First-principles data

Task: estimate the PBE result for AlGaO3 (Cm, monoclinic) (at 20 GPa).
Answer: theoretical band gap 3.7 eV
When AlGaO3 (alloy, R-3c) is measured, the band gap is 6.45 eV (film, XPS energy-loss onset).

Q: What does PBEsol give for zinc silicon nitride (R-3m, rhombohedral)?
A: The elastic constant C13 is 102.7 GPa, the elastic constant C33 is 500.0 GPa, the elastic constant C44 is 65.51 GPa, the Poisson's ratio (Hill average) is 0.284, the longitudinal speed of sound in a polycrystal is 8.442 km/s and the transverse speed of sound in a polycrystal is 4.638 km/s.

Q: What does PBE give for IrRu2TiO8 (Pmmm, orthorhombic)?
A: The volume is 11 Å³ per atom.

Q: What does r2SCAN give for AlLuSc2O6 (P-6m2, hexagonal)?
A: The theoretical band gap is 4.0 eV.

Q: What does r2SCAN give for Nb4Ta2AsP5 (Imm2, orthorhombic) (+2% uniaxial strain along [001])?
A: The volume is 16 Å³ per atom.

Q: What does AM05 give for sodium ferrite (C2/m, monoclinic)?
A: The volume is 11 Å³ per atom.
In experiments on NaFeO2 (Pna21), the volume is 13.60 Å³/atom (diffraction).

Q: What does HSE06 give for a sheet of ReVS4?
A: The theoretical smallest direct gap is 1.867 eV.

Task: estimate the PBE result for ZnO (P42/mnm).
Answer: density 5.202 g/cm³, mean distance to the nearest neighbour 1.971 Å, lattice constant a 5.623 Å, lattice constant c 3.287 Å and shortest distance from Zn to another atom 1.971 Å
When ZnO (zincite, P63mc) is measured, the density is 5.7 g/cm³.

Q: What does PET-MAD-S 1.6+D3(BJ) (machine-learned potential) give for AsSbI6 (R3)?
A: The elastic constant C44 is 7.20 GPa and the Poisson's ratio (Hill average) is 0.223.

Task: estimate the PBEsol result for Ga2ScAlO6 (P4/mmm).
Answer: density 4.482 g/cm³, mean distance to the nearest neighbour 1.991 Å, lattice constant a 3.823 Å, lattice constant c 7.793 Å and mean distance from the Ga site to its 12 nearest neighbours 2.733 Å

Task: estimate the PBE+rVV10L result for TiHfSe4 (Imma).
Answer: theoretical band gap 0.0 eV

Task: estimate the PBEsol result for ordered CoGa0.5Al0.5 (P4/mmm, tetragonal) (-0.8% biaxial strain in the (100) plane).
Answer: volume 11 Å³ per atom

Task: estimate the PBEsol result for ordered ZnS0.5Se0.5 (P-4m2, tetragonal) (-1.6% biaxial strain in the (001) plane).
Answer: volume 20 Å³ per atom

Task: estimate the CHGNet 0.3.0 (machine-learned potential) result for Be5Pd (F-43m).
Answer: volume 9 Å³ per atom

Task: estimate the PET-OMat-S (machine-learned potential) result for CdHgSe2 (R3m).
Answer: bulk modulus 43 GPa

Q: What does PET-OMat-S+D3(BJ) (machine-learned potential) give for Cs2S (P42/mnm)?
A: The volume is 54 Å³ per atom.
Experiment gives Cs2S (Pnma) a volume of 39.93 Å³/atom (diffraction).